crystal; symmetry; system; theory; remark; highest-frequency Γ mode without LO–TO splitting [cm-1]; observed
MgSiAs2; Pna21; on the lattice of MgSiP2; PBEsol; without LO-TO splitting; 454; -
ordered Mg0.5Cd0.5Cl2; -; 2D slab, +2% in-plane uniaxial strain perpendicular to the shortest lattice vector; PET-OMAD-S+D3(BJ) (machine-learned potential); without LO-TO splitting; 325; -
Sn2PbSrO6; I4mm; -; MACE-MPA-0 (machine-learned potential); without LO-TO splitting; 707; -
Si3Ge5; P-43m; +0.5% biaxial strain in the (001) plane; LDA; without LO-TO splitting; 407; -
tetragonal LaOF; -; -; PBEsol; without LO-TO splitting; 488; -
w-AlN; -; uniaxial strain ∥ [0001]: +2%, transverse dimensions constant; PBEsol; without LO-TO splitting; 689; AlN (F-43m): highest zone-centre phonon = 646 cm⁻¹ (film, infrared spectroscopic ellipsometry)
AlB2N2P; Cm; -1.5% uniaxial strain along [001], other dimensions held; PBE+D3(BJ); without LO-TO splitting; 1396; -
zinc-blende GaP; F-43m; -; LDA; without LO-TO splitting; 373; highest zone-centre phonon = 366 cm⁻¹ (300 K, infrared reflectivity)
WCu2S4; -; 2D slab, +4% in-plane biaxial strain; PET-OMat-S (machine-learned potential); without LO-TO splitting; 440; -
Li3Y; Fm-3m; -; rev-vdW-DF2; without LO-TO splitting; 320; -
CdS; P6_3mc; using the CdSe cell parameters; r2SCAN+SOC; without LO-TO splitting; 246; CdS (F-43m): highest zone-centre phonon = 246 cm⁻¹ (film, 4.1 nm, 100 K, in situ resonant Raman)
3R-MoS2; -; biaxially strained by -0.75% in the (0001) plane; SevenNet-l3i5+D3(BJ) (machine-learned potential); without LO-TO splitting; 462; unstrained MoS2 (P63/mmc): highest zone-centre phonon = 470 cm⁻¹ (300 K, infrared reflectivity)